When ZnGaAsS (R3m) is calculated with HSE06, the volume per atom is 21.6 Å³/atom. When double perovskite Ca2FeOsO6 is calculated with r2SCAN, the volume per atom is 11.3 Å³/atom. When bismuth scandium oxide (BiSc2O2) (I4/mmm) is calculated with PBEsol, the volume per atom is 16.7 Å³/atom. We ran r2SCAN on MoAl (P4/nmm) and found that its volume per atom is 15.2 Å³/atom. We ran r2SCAN on Ba2RuO5 (I4mm) and found that its volume per atom is 17.4 Å³/atom. When Hf2ZrGeO8 (I-42m) is calculated with r2SCAN, the volume per atom is 10.9 Å³/atom. We ran r2SCAN on Sr2ReN3 (C2/c) and found that its volume per atom is 16.0 Å³/atom. When lutetium tungsten oxide (Lu6WO12) (R-3) is calculated with r2SCAN, the volume per atom is 12.9 Å³/atom. We ran r2SCAN on AgSbTe (C2/m) and found that its volume per atom is 29.6 Å³/atom. When MnAl2 intermetallic (Immm) is calculated with r2SCAN, the volume per atom is 13.9 Å³/atom. When scandium hafnium silicide (Sc3Hf2Si4) (Pnma) is calculated with r2SCAN, the volume per atom is 18.5 Å³/atom. We ran r2SCAN on SrIr4B4 (P42/n) and found that its volume per atom is 13.0 Å³/atom. When Gd3Au2In3 intermetallic (P-62m) is calculated with r2SCAN+rVV10, the volume per atom is 24.5 Å³/atom. Measurements on CuScO2 (P63/mmc) find a volume of 12.78 Å³/atom (11 K, diffraction). When 2H-CuScO2 (P63/mmc) is calculated with r2SCAN, the volume per atom is 12.7 Å³/atom. As measured, FeMoO4Cl (P4/nmm) has a volume of 16.24 Å³/atom (diffraction). When FeMoO4Cl (P4/nmm) is calculated with r2SCAN+U+rVV10, the volume per atom is 16.1 Å³/atom. We ran r2SCAN on copper silicide (CuSi2) (Fm-3m) and found that its volume per atom is 14.7 Å³/atom. We ran r2SCAN on rubidium calcium arsenide (RbCaAs) (P4/nmm) and found that its volume per atom is 35.0 Å³/atom. When magnesium vanadium oxide (Mg2VO4) (I4/mmm) is calculated with r2SCAN+U, the volume per atom is 10.7 Å³/atom. When Zn2SnS4 (I-4) is calculated with HSE06, the volume per atom is 22.7 Å³/atom. When Sb3AsTe6 (Cm) is calculated with r2SCAN+D4, the volume per atom is 32.0 Å³/atom. We ran r2SCAN on SrBrCl (Pnma) and found that its volume per atom is 27.7 Å³/atom. As measured, Y2S3 (P21/m) has a volume of 23.57 Å³/atom (293 K, diffraction). When yttrium sulfide (Y2S3) (Fddd) is calculated with r2SCAN, the volume per atom is 26.1 Å³/atom. When titanium iridium sulfide (Ti15IrS32) (R3m) is calculated with r2SCAN, the volume per atom is 19.5 Å³/atom. We ran r2SCAN on Hf2ReCu intermetallic (Fm-3m) and found that its volume per atom is 17.1 Å³/atom. When ordered CaHf0.125Ti0.875O3 (I4/m) is calculated with HSE06, the volume per atom is 11.3 Å³/atom. When RuTeSe (P213) is calculated with r2SCAN+rVV10, the volume per atom is 19.8 Å³/atom. When terbium manganese oxide (TbMnO4) (I41/amd) is calculated with r2SCAN+U, the volume per atom is 13.2 Å³/atom. Measurements on HgSO4 (Pmn21) find a volume of 12.59 Å³/atom (diffraction). When HgSO4 (Pmn21) is calculated with HSE06, the volume per atom is 13.2 Å³/atom. When zirconium nickel germanide (Zr2Ni3Ge4) (Cmce) is calculated with r2SCAN, the volume per atom is 14.7 Å³/atom. When Rb24Pb7MnF48 (P-1) is calculated with r2SCAN, the volume per atom is 20.3 Å³/atom. We ran r2SCANh on Sr16Ge15VO48 (Fm-3m) and found that its volume per atom is 10.9 Å³/atom. When Sr11Cu12MgSc12Se36 (Imm2) is calculated with r2SCAN, the volume per atom is 22.6 Å³/atom.